Crystal & Symmetry & Case & Functional & Remark & Result & lab value \\
\hline
Mn$_{4}$Co$_{2}$SiGe & #115 & - & PET-OMat-S (machine-learned potential) & - & lowest ω$_{opt}$(Γ) (< 0 if imaginary) 148.8 1/cm & - \\
magnesium metagermanate & #11 & - & r²SCAN+D3(BJ) & - & formation energy from the elements -2.4 eV per atom & MgGeO3 (phase not stated): formation enthalpy -1208.3 kJ/mol (298 K) \\
barium iron tantalate & #225 & P4/mmm order with 100% unlike pairs & DFT (r2SCAN) & not the ground state & maximum local spin moment 4.130 μB; energy measured from that of the P4/mmm ordering with an unlike-pair fraction of 33% -32.33 meV per atom & - \\
TiAgNiGa & F-43m & - & PET-OMat-S (machine-learned potential) & - & average volume per atom 15 Å^3/atom & - \\
Sc$_{3}$AsSeS & #44 & - & SevenNet-0 (machine-learned potential) & - & lowest ω$_{opt}$(Γ) (< 0 if imaginary) 82.25 1/cm & - \\
vanadium(III) sulfide & #167 & - & PBEsol+DMFT & - & max. long-lived d moment (PM state) 0.909 μB; largest instantaneous d-shell magnetic moment 2.027 μB; quasiparticle mass renormalization 2.275 & - \\
Ti$_{4}$GeC$_{2}$Se & #187 & - & DFT (r2SCAN) & - & crystal density 5.676 g/cm3; average nearest-neighbor distance 2.282 angstrom; cell length a 3.182 angstrom; unit cell dimension c 12.25 angstrom; ⟨d$_{NN}$⟩ (Ge site, 12-fold coordination) 2.964 angstrom & - \\
CaPbTi$_{2}$O$_{6}$ (calcium lead titanium oxide) & #99 & - & r²SCAN+rVV10 & - & formation energy from the elements -3.0 eV per atom & - \\
Ir$_{7}$Al$_{3}$ intermetallic & #12 & -2% biaxial strain in the (010) plane & MS-PBEl & - & N(E) within ~0.2 eV of E$_{F}$ 0.458 states/eV per atom & - \\
VPt$_{3}$Se$_{6}$Te$_{2}$ & #156 & +1% uniaxial strain along [11-20] & r²SCAN+D3(BJ) & doubtful: the cells may differ in a second way, such as a distortion that only some of them made, so their differences needn't come from the stated change & N(E) within ~0.4 eV of E$_{F}$ 0.345 states/eV per atom & - \\
1T-silicon ditelluride & - & +2.4% uniaxial strain along [1-100], other dimensions held & HISS & doubtful: the k-mesh, or the interpolation on it, may be too coarse & N(E) within ~0.2 eV of E$_{F}$ 0.276 states/eV per atom; avg. Fermi velocity v$_{F}$ 4.814 10⁵ m/s & - \\
HfZrNi$_{2}$Au$_{2}$Al$_{2}$ & #156 & - & DFT-PBEsol & - & theoretical bandgap energy 0.0 eV & - \\
Ni$_{5}$Sn intermetallic & #12 & spins alternating (010) planes & DFT-PBEsol & - & N(E) within ~0.4 eV of E$_{F}$ 1.478 states/eV per atom; maximum local spin moment 0.000 μB; relative energy E$_{rel}$ (FM-initialized state taken as zero) 0.77 meV per Ni atom & - \\
ordered Sn$_{1.5}$Ge$_{1.5}$Pb & #160 & - & PET-MAD-S 1.6 (machine-learned potential) & - & c$_{44}$ 16.73 GPa; VRH Poisson's ratio 0.310; polycrystalline longitudinal sound velocity 3.337 km s⁻¹; transverse elastic wave velocity in the polycrystal 1.751 km s⁻¹; Debye temperature from elastic wave velocities 183.1 K & - \\
RbB$_{3}$S$_{5}$ & #1 & - & DFT-PBEsol & doubtful & harmonic average of the effective mass of holes over crystal directions 2.424 mₑ & - \\
AuAl intermetallic & #11 & +0.5% uniaxial strain along [001] & DFT-PBEsol & - & theoretical bandgap energy 0.0 eV & unstrained AuAl (monoclinic B31, P21/m): band gap 0 eV (metallic, no gap) \\
ZrTi$_{2}$GeO$_{8}$ & #8 & at 2.5 GPa & DFT-PBEsol & - & electron band mass 1.07 mₑ & - \\
Pt$_{2}$Sn$_{3}$ intermetallic & #11 & -1.5% biaxial strain in the (010) plane & DFT (r2SCAN) & - & N(E) within ~0.2 eV of E$_{F}$ 0.315 states/eV per atom; strain energy per atom 3.772 meV per atom; ⟨σ$_{∥}$⟩ (tension positive) -1.624 GPa & - \\
ScNb$_{3}$C$_{2}$P$_{2}$ & #156 & +1% uniaxial strain along [1-100], other dimensions held & hybrid DFT (HSE06) & - & theoretical bandgap energy 0.0 eV & - \\
V2CrMn & Fm-3m & - & DFT-PBEsol & - & c$_{44}$ 76.19 GPa; VRH Poisson's ratio 0.316; polycrystalline longitudinal sound velocity 7.278 km s⁻¹; transverse elastic wave velocity in the polycrystal 3.775 km s⁻¹; Debye temperature from elastic wave velocities 554.8 K & - \\
InGaSeTe & #160 & - & r²SCAN+D3(BJ) & - & harmonic average of the effective mass of holes over crystal directions 0.185 mₑ; G$_{H}$ 15.41 GPa; modulus of elasticity (Hill average) 38.54 GPa; c$_{11}$ 73.04 GPa; c$_{12}$ 20.43 GPa & - \\
AuCuZn$_{4}$ intermetallic & #12 & - & DFT-PBEsol & - & theoretical bandgap energy 0.0 eV & - \\
Heusler FeCo2Ge & Fm-3m & -3% biaxial strain in the (110) plane, other dimensions held & SOGGA & - & net magnetic moment μ 1.3 Bohr magnetons per atom & unstrained FeCo2Ge (Fm-3m): saturation moment per atom 1.427 μB (polycrystal, 1.8 K, VSM) \\
Mn$_{4}$Sb$_{2}$AsP & #164 & - & DFT-PBEsol & without LO-TO splitting & ω$_{max}$(Γ) 356 1/cm & - \\